* ZrS3 (P21/m, #11): LAK (remark: doubtful: it includes the strain energy of another functional's geometry) formation energy -1.4 eV per atom [experimental value: formation enthalpy = -619.8 kJ/mol (powder, assessed value from Chemical Thermodynamics of Zirconium)]
* MgAc2O4 (I4/mmm, #139), neutral vacant actinium site (Va_Ac), 35-atom supercell, elemental reference states: MACE-MPA-0 (machine-learned potential) formation energy 8.6 eV
* IrPtSi (F-43m, #216): HSE06 density of states within about 0.4 eV of the Fermi level 0.226 states/eV per atom
* ScBi3O6 (P21/c, #14), neutral vacant bismuth site (Va_Bi) (6-fold site), simulation box of 40 atoms: PBEsol computed gap between filled and empty levels 0.000 eV